| Formula | Symmetry | System | Method | Result | observed |
|---|---|---|---|---|---|
| paramontroseite vanadium dioxide | - | +2% uniaxial strain along [001] | r2SCAN meta-GGA | lattice constant a 9.197 Å; lattice constant b 2.830 Å; lattice constant c 4.904 Å; density 4.316 g/cm³; mean distance to the nearest neighbour 1.847 Å; shortest distance from O to its first shell of neighbours 1.838 Å | VO2 (Pnma): a = 9.446 Å (quoted from Muller and Joubert, on the paper's own axes); unstrained VO2 (paramontroseite, orthorhombic, Pnma): density = 4 g/cm³ |
| Al1 As6 B1 Ga4 | P3m1 | - | HSE06 hybrid DFT | lattice constant a 3.915 Å; lattice constant c 19.28 Å; density 4.973 g/cm³; mean distance to the nearest neighbour 2.355 Å; shortest distance from Ga to its first shell of neighbours 2.420 Å; longest distance from Ga to its first shell of neighbours 2.456 Å | - |
| ReRh5Ni2 | I4/mmm | at 8 GPa | DFT (PBEsol) | lattice constant a 3.755 Å; lattice constant c 14.27 Å; density 13.51 g/cm³; mean distance to the nearest neighbour 2.555 Å; shortest distance from Re to its first shell of neighbours 2.624 Å; longest distance from Re to its first shell of neighbours 2.655 Å | - |
| C14H16Cl2N2O6 | P-1 | - | r²SCAN+D3(BJ) | lattice constant a 4.931 Å; lattice constant b 7.205 Å; lattice constant c 11.74 Å; density 1.671 g/cm³; mean distance to the nearest neighbour 1.161 Å; shortest distance from C to its first shell of neighbours 1.086 Å | a = 4.966, b = 7.477, c = 11.845 Å (single crystal, 180 K, single-crystal X-ray diffraction, on the paper's own axes) |
| Y4N2STe2 | C2/m | +1.6% uniaxial strain along [001] | HSE06 hybrid DFT | lattice constant a 13.93 Å; lattice constant b 4.001 Å; lattice constant c 10.55 Å; density 5.111 g/cm³; mean distance to the nearest neighbour 2.432 Å; shortest distance from Y to its first shell of neighbours 2.134 Å | - |
| Bi1 O3 Ti1 | Pm-3m | - | r2SCAN meta-GGA | lattice constant a 3.943 Å; density 8.259 g/cm³; mean distance to the nearest neighbour 2.135 Å | - |
| PtAgF6 | R-3 | - | r2SCAN meta-GGA | lattice constant a 5.065 Å; lattice constant c 14.68 Å; density 6.366 g/cm³; mean distance to the nearest neighbour 1.977 Å; shortest distance from Ag to its first shell of neighbours 2.267 Å; longest distance from Ag to its first shell of neighbours 2.267 Å | - |
| Sr2SbTaO6 | R-3 | at 6 GPa | r2SCAN meta-GGA | lattice constant a 5.887 Å; lattice constant c 13.80 Å; density 6.902 g/cm³; mean distance to the nearest neighbour 2.104 Å; shortest distance from Ta to another atom 1.983 Å | - |